First-principles data

Ta<sub>4</sub>VN<sub>5</sub> [No. 87] | DFT (LDA) | net magnetic moment 0.13 μB/atom
ordered InP<sub>0.5</sub>Sb<sub>0.5</sub> [No. 156] | optB88-vdW | shear modulus (Hill average) 20.62 GPa | Young's modulus (Hill average) 53.55 GPa | elastic constant C11 72.91 GPa | elastic constant C12 33.48 GPa | elastic constant C13 23.70 GPa | elastic constant C33 91.49 GPa
ordered CeTe<sub>0.5</sub>S<sub>0.5</sub> [No. 123], +1% biaxial strain parallel to (100) | RPBE+D3 | theoretical band gap 0.00 eV
MnRu<sub>6</sub>Al [No. 123] | DFT (r2SCAN) (remark: doubtful) | theoretical band gap 0.00 eV
gadolinium hexaboride [No. 221] | DFT (PBE) | bulk modulus 168 GPa; vs experiment: bulk modulus 190 GPa (single crystal, 298 K, X-ray compression)
NbS2 [P-3m1] | PBE+D3(BJ) | volume 18.2 Å³/atom
Nb2VN3 [P-3m1], at 6 GPa | DFT (PBEsol) | volume 9.7 Å³/atom
Cs<sub>2</sub>Fe<sub>5</sub>Sb<sub>4</sub> [No. 63] | DFT (PBE) | formation energy 0.11 eV/atom
LuYAl2O6 [R32, no. 155] | DFT (PBEsol) | lattice constant a 5.244 Å | lattice constant c 12.55 Å | density 6.897 g/cm³ | mean distance to the nearest neighbour 1.950 Å | shortest distance from Al to its first shell of neighbours 1.883 Å | longest distance from Al to its first shell of neighbours 1.890 Å
α-trisilicon tetranitride | DFT (PBEsol) | volume 10.5 Å³/atom; vs experiment: volume 10.49 Å³/atom (diffraction)
NiZn [No. 187] | DFT (PBE) | density of states at the Fermi level 0.700 states/eV per atom
FeNi<sub>2</sub> [No. 65] | DFT (PBE) | formation energy -0.08 eV/atom
WGeSi [No. 8], uniaxially strained by +3% along [010] | DFT (r2SCAN) | volume 14.6 Å³/atom
Rb2TlScCl6 [Fm-3m] | DFT (PBEsol) | formation energy -1.89 eV/atom
ZrTi<sub>2</sub> [No. 139] | PET-OMat-S (machine-learned potential) | volume 19.2 Å³/atom
Al2O3 [R3m] | DFT (PBEsol) | energy relative to the C2/m structure 70.01 meV/atom
titanium orthosilicate [No. 164], at a pressure of 4 GPa | rigid-ion Morse (force field) | volume 19.3 Å³/atom
NbMoSe<sub>4</sub>, sheet, +1.5% in-plane biaxial strain | DFT (PBE) | density of states within about 0.2 eV of the Fermi level 0.590 states/eV per atom | energy relative to the unstrained cell 4.917 meV/atom | mean in-plane stress, positive in tension 1.671 N/m
ordered Zr<sub>0.5</sub>Ti<sub>0.5</sub>N [No. 5] | DFT (PBEsol) | formation energy -1.87 eV/atom
ordered In<sub>0.5</sub>Al<sub>0.5</sub>N [No. 156], (10-10) in-plane biaxial strain of +2%, no out-of-plane cell relaxation | DFT (PBEsol) | mean distance to the nearest neighbour 1.976 Å | shortest distance from N to its first shell of neighbours 1.894 Å | longest distance from N to its first shell of neighbours 2.217 Å
LiMgH<sub>2</sub> [No. 123] | DFT (PBEsol) | lowest optical phonon at the zone centre (negative if imaginary) -399.3 cm⁻¹
RuCo [P3m1] | DFT (r2SCAN) | net magnetic moment 0.85 μB/atom
MgScAlO4 [R3m], at 2 GPa | DFT (PBEsol) | lattice constant a 3.230 Å | lattice constant c 24.73 Å | density 3.571 g/cm³ | mean distance to the nearest neighbour 1.922 Å | shortest distance from Al to its first shell of neighbours 1.847 Å | longest distance from Al to its first shell of neighbours 1.865 Å
AlBN2 [P3m1] | PET-OMAD-S (machine-learned potential) | formation energy -1.06 eV/atom
ordered Sn<sub>0.5</sub>Ge<sub>0.5</sub>Se<sub>2</sub> [No. 164], uniaxially strained by -2.4% along [0001] | r²SCAN+D3(BJ) | energy relative to the unstrained cell 1.562 meV/atom | uniaxial stress, positive in tension -0.779 GPa
SnSi2CGe2 [Cm], -1.2% biaxial strain in the (001) plane | DFT (PBE) (remark: doubtful) | density of states within about 0.2 eV of the Fermi level 0.190 states/eV per atom
Pb<sub>3</sub>SnTi<sub>2</sub>O<sub>9</sub> [No. 25] | DFT (PBEsol) | mean electron effective mass 0.58 m_e
ZrSn<sub>3</sub>S<sub>8</sub> [No. 166], uniaxially strained by +1.6% along [0001] | DFT (PBE) | volume 24.7 Å³/atom
rock-salt strontium monoselenide, at a pressure of 4 GPa | DFT (r2SCAN) | theoretical band gap 2.48 eV; vs experiment: SrSe (NaCl structure, Fm-3m) at ambient pressure: band gap 3.81 eV (2 K, indirect, X-Gamma)
ordered TiNb<sub>0.5</sub>Ta<sub>0.5</sub>Si<sub>2</sub> [No. 47] | PET-OMat-S (machine-learned potential) | shear modulus (Hill average) 56.74 GPa | Young's modulus (Hill average) 150.6 GPa
BaPb<sub>2</sub>As<sub>2</sub>O<sub>8</sub> [No. 1], (010) in-plane biaxial strain of +2%, no out-of-plane cell relaxation | DFT (PBE) | theoretical band gap 3.10 eV
ordered AlP<sub>0.5</sub>As<sub>0.5</sub> [No. 160], uniaxially strained by -1% along [1-100] | GFN1-xTB (tight binding) | volume 21.4 Å³/atom